First-principles data

GaMnLa2O6 (No. 14) was studied in r²SCAN+U+rVV10 (remark: the magnetic order is undecided), where its max. atomic moment equals 3.35 Bohr magnetons, its magnetisation μ_0M equals 0.00 T and its E(lowest non-FM order) − E(FM) equals 0.0 meV per magnetic atom.
Fe2LaP2 (No. 139) was studied in r2SCAN, where its max. atomic moment equals 2.35 Bohr magnetons, its magnetisation μ_0M equals 0.00 T, its modulus of the electron spin polarization P(E_F) equals 0.0 % and its E(lowest non-FM order) − E(FM) equals -108 meV per magnetic atom.
Within r²SCAN+U, MoNaO3 (No. 2) is found to have a max. atomic moment of 0.50 Bohr magnetons, a magnetisation μ_0M of 0.18 T and an E(lowest non-FM order) − E(FM) of 1 meV per magnetic atom.
Within r2SCAN, Mn4Cr2Li7P6 (No. 1) is found to have a max. atomic moment of 3.74 Bohr magnetons, a magnetisation μ_0M of 0.00 T and a modulus of the electron spin polarization P(E_F) of 0.0 %.
Within r2SCAN, Al3FeZr2 (No. 166) is found to have a max. atomic moment of 2.60 Bohr magnetons, a magnetisation μ_0M of 0.19 T, a modulus of the electron spin polarization P(E_F) of 23 % and an E(lowest non-FM order) − E(FM) of 25 meV per magnetic atom.
HfCoBr5F (No. 4) was studied in r²SCAN+U, where its max. atomic moment equals 2.59 Bohr magnetons, its magnetisation μ_0M equals 0.00 T and its E(lowest non-FM order) − E(FM) equals -1 meV per magnetic atom.
Within r2SCAN, RhMnKS3 (No. 166) is found to have a max. atomic moment of 4.03 Bohr magnetons, a magnetisation μ_0M of 0.00 T and an E(lowest non-FM order) − E(FM) of -160 meV per magnetic atom.
Li10MnFeN4 (P6/mmm) was studied in r2SCAN (remark: the magnetic order is undecided), where its max. atomic moment equals 3.29 Bohr magnetons, its magnetisation μ_0M equals 0.47 T, its modulus of the electron spin polarization P(E_F) equals 77 % and its E(lowest non-FM order) − E(FM) equals 1 meV per magnetic atom.
Within r2SCAN, FeVO4 (I41md) is found to have a max. atomic moment of 3.75 Bohr magnetons, a magnetisation μ_0M of 0.00 T and an E(lowest non-FM order) − E(FM) of -107 meV per magnetic atom. Measurements on FeVO4 (P-1) find an ordered moment of 4.51 μB (for Fe, the largest of three sites, along the ellipse's major axis, at 2 K, by neutron diffraction).
AlEuBO4 (No. 82) was studied in r2SCAN, where its max. atomic moment equals 6.79 Bohr magnetons, its magnetisation μ_0M equals 0.96 T and its E(lowest non-FM order) − E(FM) equals 1 meV per magnetic atom.
V3BaS6I2 (No. 150) was studied in r²SCAN+rVV10 (remark: the magnetic order is undecided), where its max. atomic moment equals 0.91 Bohr magnetons, its magnetisation μ_0M equals 0.10 T and its E(lowest non-FM order) − E(FM) equals 0.0 meV per magnetic atom.
Within r²SCAN+rVV10, alpha-FeF3 is found to have a max. atomic moment of 3.98 Bohr magnetons, a magnetisation μ_0M of 0.00 T and an E(lowest non-FM order) − E(FM) of -180 meV per magnetic atom. When FeF3 (R-3c) is measured, the ordered moment is 4.45 μB (rhombohedral, for Fe, neutron diffraction) and the saturation magnetisation is 0.004 T (300 K, weak net moment of antiferromagnet).
AlCrFe2 (No. 225) was studied in r2SCAN, where its max. atomic moment equals 2.40 Bohr magnetons, its magnetisation μ_0M equals 0.00 T and its modulus of the electron spin polarization P(E_F) equals 0.0 %. As measured, AlCrFe2 (Fm-3m) has a saturation moment per atom of 0.417 μB (L2_1).
Within r²SCAN+U+rVV10, Fe2MgBr6 (No. 58) is found to have a max. atomic moment of 3.64 Bohr magnetons, a magnetisation μ_0M of 0.00 T and an E(lowest non-FM order) − E(FM) of -16 meV per magnetic atom.
Gd2In (P63/mmc) was studied in r2SCAN, where its max. atomic moment equals 7.53 Bohr magnetons, its magnetisation μ_0M equals 2.06 T, its modulus of the electron spin polarization P(E_F) equals 39 % and its E(lowest non-FM order) − E(FM) equals 5 meV per magnetic atom.
FeLi2O3 (No. 5) was studied in r2SCAN, where its max. atomic moment equals 3.72 Bohr magnetons, its magnetisation μ_0M equals 0.00 T and its E(lowest non-FM order) − E(FM) equals -70 meV per magnetic atom.